Computed values

compound  space group  case  theory  remark  calculated smallest direct gap [eV]  measured
GaAlN2  P-4m2  -0.8% equibiaxial strain in (001)  DFT-PBEsol  -  2.735  -
FrLiHgS2  I-4m2  applied [110]–[001] shear of +2.25%  Hartree-Fock  -  8.161  -
ZnGa2GeN4  I-42m  -  PBEsol0  -  3.633  ZnGa2GeN4 (alloy, P63mc): band gap = 3.02 eV
Au2Al2Se3Te  C2  external pressure of 2 GPa  DFT-HSE06  -  2.096  -
LaAuO2  R-3m  -  DD-r2SCANH  -  4.462  -
HfZrS4  P-3m1  +1.5% equibiaxial strain in (0001)  HSE06+D3(BJ)  -  2.302  -
half-Heusler NbIrSn  -  +1.6% equibiaxial strain in (001)  optB86b-vdW  -  0.926  -
Pb5Ge2S5Se2  R3m  -  DFT-PBEsol  doubtful: the gap is so narrow that the bands may be crossed or inverted  0.070  -